GGA-PBEsol predicts that LaYSi (I4/mmm) has a volume per atom of 26.8 Å³ per atom.
GGA-PBEsol gives Co substituting for Cu in Au3Cu (P4/mmm) (1 in 8) an average DOS within approximately ±0.4 eV of the Fermi level of 0.390 states/eV per atom, a spin polarization ratio near the Fermi energy of -26.52 %, a net μ_spin per cell of 1.707 μB and a maximum local spin moment of 1.704 μB.
GGA-PBEsol predicts that an In2AlP3(11-20) slab (P3m1) (4.1 Å thick film) has an ionisation energy of 5.64 eV.
MS2 gives an isolated sheet of germanane (germanium monohydride) (P-3m1) (1-layer slab) an orientationally averaged effective hole mass (harmonic average) of 0.130 m0.
PET-OMat-S (machine-learned potential) gives LiSr2Ca2GaAs4 (Cm) a Voigt–Reuss–Hill shear modulus of 22.47 GPa, a VRH-averaged elastic modulus E of 56.25 GPa, a largest normal-mode wavenumber at the simulation cell's Brillouin-zone center of 439.1 cm^-1 and a LiCa4GaAs4–LiSr4GaAs4 mixing energy (Cm endmembers as reference) of 15.30 meV/atom.
rigid-ion Morse (force field) predicts that Sr2ZrTiO6 (I4/m) has a volume per atom of 13.1 Å³ per atom.
revPBE gives the point defect Zn_Al in Ta3AlC2 MAX phase (dopant: Zn, 25%) an average DOS within approximately ±0.4 eV of the Fermi level of 0.283 states/eV per atom.
r²SCAN predicts that a sheet of Cr2Cl3Br3 (remark: doubtful) has an electron effective mass of 7.46 m0.
GGA-PBEsol predicts that the (10-10) surface of ScHfSi (P63/mmc) (12.1 Å film) has an average DOS within approximately ±0.2 eV of the Fermi level of 1.022 states/eV per atom.
LDA gives an isolated sheet of epsilon-gallium telluride (P-6m2) (thickness of 2 layers) (remark: doubtful) an ionisation energy of 4.95 eV. In experiments on GaTe (C2/m), the ionisation energy is 4.95 eV.
r²SCAN predicts that the point defect Cd_Pd in PdNiZn2 (Pmmm) (1 of 8 replaced) (remark: doubtful: it includes the strain energy of another functional's geometry) has a ΔE_sub of 1.57 eV.
GFN1-xTB (tight binding) predicts that the point defect Nb_W^× (site 1 of 3) in NbW3Se8 (Pmm2) (24-atom supercell) has an average DOS within approximately ±0.4 eV of the Fermi level of 0.526 states/eV per atom.
GGA-PBEsol predicts that Fe2Ni3Zn (P4/mmm) has an average DOS within approximately ±0.4 eV of the Fermi level of 0.702 states/eV per atom, a spin polarization ratio near the Fermi energy of -29.81 % and a maximum local spin moment of 2.606 μB.
GGA-PBE predicts that a sodium yttrium fluoride(11-20) slab (R-3m) (3.9 Å thick film) has an ionisation energy of 8.33 eV.
GGA-PBEsol gives Al3Cu (Pm-3m) an average DOS within approximately ±0.4 eV of the Fermi level of 0.359 states/eV per atom, a Voigt–Reuss–Hill shear modulus of 39.67 GPa, a VRH-averaged elastic modulus E of 105.2 GPa, a mixing enthalpy (reference states: Al and Cu, both in space group Fm-3m) of -34.49 meV/atom, a Poisson's ratio from the Hill-averaged bulk and shear moduli of 0.326 and a longitudinal sound speed in the polycrystalline material of 6.147 km/s.
r²SCAN predicts that the point defect S_P (site 2 of 3) in TaNbMo4P6 (Cm) (1 of 12 replaced) has an average DOS within approximately ±0.4 eV of the Fermi level of 0.438 states/eV per atom.
r²SCAN gives the point defect V_Sb^× (next to 1 Al and 3 In) in In2AlSb3 (P3m1) (24-atom cell, μ_i = μ_i(pure element)) an E_f of 2.64 eV.
r²SCAN predicts that a GeSiO4(001) slab (P21/c) (9.3 Å thick film) (remark: doubtful: it includes the strain energy of another functional's geometry) has a surface energy σ of 1.93 J/m2.
MACE-MPA-0 (machine-learned potential) gives the point defect O_i^× in HfNbCN (R3m) (28-atom cell, μ_i = μ_i(pure element)) an E_f of 0.09 eV.
HSE06 gives a chalcopyrite copper gallium diselenide(110) slab (4.0 Å thick film) a theoretical minimum direct energy gap of 2.848 eV. When bulk CuGaSe2 (chalcopyrite, I-42d) is measured, the band gap is 1.68 eV.
GGA-PBE gives NaInO2 (R-3m) a length of lattice vector a of 3.286 Å, a c-axis length of 16.61 Å, a mass density of 5.448 g/cm³, a mean distance to the closest neighbouring atom of 2.295 Å and a smallest interatomic separation of 2.237 Å. In experiments on it, a = 3.235 Å (rhombohedral delafossite, hexagonal setting).
GGA-PBE gives TiWCN (P3m1) an average DOS within approximately ±0.4 eV of the Fermi level of 0.311 states/eV per atom, a spin polarization ratio near the Fermi energy of -5.49 % and a maximum local spin moment of 0.580 μB.
HSE06@PBE predicts that the (010) surface plane of demicheleite-(I) (bismuth sulfoiodide) (Pnma) (8.3 Å thick film) has a theoretical band gap of 2.77 eV. Measurements on bulk BiSI (Pnma) find a band gap of 1.59 eV.
SevenNet-l3i5 (machine-learned potential) gives BaNbO3 (R-3m) a volume per atom of 14.3 Å³ per atom. Measurements on BaNbO3 (Pm-3m) find a volume of 13.18 Å³/atom (diffraction).